Computed values

We ran PBEsol+DMFT on Al6RuSi2 (space group P31m) and found that its largest screened d-shell local moment in the paramagnetic phase is 0.011 μB and its largest instantaneous d-electron local moment is 1.329 μB.
We ran HISS on CaZn11 (space group I41/amd) and found that its DOS within ~0.4 eV of E_F is 0.163 states/eV per atom.
We ran PBEsol+DMFT on AlFeMnW (space group F-43m) and found that its largest screened d-shell local moment in the paramagnetic phase is 0.108 μB and its largest instantaneous d-electron local moment is 1.779 μB.
When B substituting for C in MgZr3C2 (space group P63/mmc) (1 in 12) is calculated with MS1 (remark: doubtful: it includes the strain energy of another functional's geometry), the energy of substitution is 1.04 eV.
When Sn on the Bi site in BiCu3Se4 (space group I-42m) (1 in 4) is calculated with hybrid DFT (HSE06), the energy of substitution is -1.03 eV.
We ran DFT (r2SCAN) on Bi on the In site (next to 2 In and 10 Sr) in In3O2Sr7 (space group P2/m) (1 in 6) and found that its energy of substitution is -0.77 eV.
When AsSY (space group Pnma) is calculated with PET-MAD-S 1.6 (machine-learned potential), the VRH shear modulus G is 55.43 GPa, the E_VRH is 136.7 GPa, the isotropic Poisson ratio (VRH) is 0.233, the longitudinal wave speed c_L in a polycrystal is 5.532 km s⁻¹, the S-wave velocity of the polycrystalline material is 3.266 km s⁻¹ and the θ_D^el is 391.3 K.
When Br on the S site in SZr3 (space group Cmcm) (1 in 6) is calculated with MS-PBEl, the DOS within ~0.4 eV of E_F is 0.697 states/eV per atom.
When a neutral Te vacancy (site 4 of 5) in La4BiTe7 (space group P-4m2) (24-atom cell) is calculated with DFT (r2SCAN), the mean radial displacement of the defect's first coordination shell (positive outward) is 0.042 angstrom and the maximum atomic displacement in the host lattice is 0.121 angstrom.
When vanadium on the Al site in D0c AlPt3 (1 in 8) is calculated with DFT (r2SCAN), the a is 5.490 angstrom, the lattice parameter c is 7.819 angstrom, the average nearest-neighbor distance at the 12-coordinate dopant site is 2.729 angstrom and the atomic volume change ΔΩ/Ω_0 is -0.172 %.
We ran WC on a film, in (110) orientation, of F6PbZr (about 9 Å thick, with Cl for the outermost F) and found that its EA is 3.63 eV.
We ran HSE12s on MoCu (space group P4/mmm) and found that its DOS within ~0.4 eV of E_F is 0.538 states/eV per atom.
When Cl on the F site in CaF6Ni (space group R-3) (1 in 24) is calculated with hybrid DFT (HSE06), the a is 5.290 angstrom, the lattice parameter c is 13.96 angstrom, the average distance from the impurity site to its closest neighbour is 2.126 angstrom and the atomic volume change ΔΩ/Ω_0 is 2.650 %.
We ran r2SCAN-L on Ge on the Al site (next to 6 Al, 3 Mo and 3 Nb) in Al2C2Mo3Nb (space group P3m1) (1 in 8) and found that its DOS within ~0.4 eV of E_F is 0.566 states/eV per atom.
We ran PET-OMat-S (machine-learned potential) on Sc on the Nd site in CaCu5-type NdPt5 (1 in 6) and found that its energy of substitution is 1.38 eV.
We ran HISS on the (11-20) surface of NaScS2 (space group R-3m) (7.4 Å film) and found that its ionization potential is 6.18 eV.
We ran DFT (r2SCAN) on a neutral missing Cu atom in Cu2MgS4Sb (space group I-42m) (32-atom cell) and found that its DOS within ~0.4 eV of E_F is 0.302 states/eV per atom.
When Cu substituting for Mg in MgTa2O6 (space group P42/mnm) (1 in 4) is calculated with DFT (r2SCAN), the energy of substitution is 5.29 eV.
We ran r2SCAN+rVV10 on Cu on the Hf site in cubic Hf3N4 (space group I-43d) (1 in 12) and found that its calculated widest DOS gap near the Fermi level E_F is 1.045 eV and its calculated electronic gap between occupied and empty levels is 0.000 eV. When undoped Hf3N4 (I-43d) is measured, the band gap is 2.05 eV (soft X-ray absorption and emission spectroscopy).
We ran DFT-PBEsol on SSeTeZn3 (space group Imm2) and found that its reciprocal of the direction-averaged inverse hole effective mass is 0.231 m0, its VRH shear modulus G is 28.29 GPa, its E_VRH is 73.84 GPa, its isotropic Poisson ratio (VRH) is 0.305 and its longitudinal wave speed c_L in a polycrystal is 4.394 km s⁻¹.
We ran r2SCAN+SOC on CuPd7Ag10 (space group P1) (far pair) (remark: doubtful: it includes the strain energy of another functional's geometry) and found that its pairwise interaction energy ΔE_int (positive = repulsive) is 0.081 eV.
We ran HSEsol on IrRu2Sc3 (space group P-3m1) and found that its calculated band gap is 0.00 eV.
We ran r2SCAN+D3(BJ) on V substituting for Ta in Hf2TaMoSi2 (space group Pmc21) (1 in 4) and found that its energy of substitution is 0.08 eV.
We ran DFT (r2SCAN) on a neutral Cr vacancy in Ta2CrRu (space group Fm-3m) (32-atom cell) and found that its DOS within ~0.4 eV of E_F is 0.347 states/eV per atom.
When Fe on the Ag site in AgGaTe2 (space group I-42d) (1 in 8) is calculated with DFT-PBEsol, the total magnetization of the cell is 3.074 μB and the largest atomic spin magnetic moment is 2.688 μB.
We ran DFT (r2SCAN) on the (10-10) surface plane of Ga3RhSi2Y3 (space group P-62m) (5.9 Å film) and found that its surface energy σ is 1.29 J/m².
We ran DFT-PBEsol on the (100) surface plane of Cd2F5K (space group Immm) (5.2 Å film) and found that its calculated min. direct gap is 2.909 eV.
When the (110) surface plane of Co5Ga4Mn (space group P4/mmm) (6.0 Å film) is calculated with hybrid DFT (HSE06) (remark: doubtful), the workfunction is 4.47 eV.
We ran rev-vdW-DF2 on Bi on the Cd site (4-fold site) in As3Cd4Na (space group R-3m) (1 in 16) (remark: doubtful: it includes the strain energy of another functional's geometry) and found that its energy of substitution is 0.99 eV.
When the (11-20) surface plane of Sb2SrTi (space group R-3m) (4.1 Å film) is calculated with DFT (r2SCAN), the ⟨d_NN⟩ is 2.843 angstrom, the geometric slab thickness excluding atomic radii is 2.462 angstrom and the shortest interatomic distance is 2.688 angstrom.
We ran MACE-MPA-0 (machine-learned potential) on the (11-20) surface of HfTiNbN3 (space group P3m1) (7.7 Å film) and found that its surface energy σ is 2.18 J/m².
When the (100) surface plane of HfO6Pb2Ru (space group I4/m) (8.5 Å film) is calculated with DFT-PBEsol, the net magnetic moment μ is 0.20 μB/atom.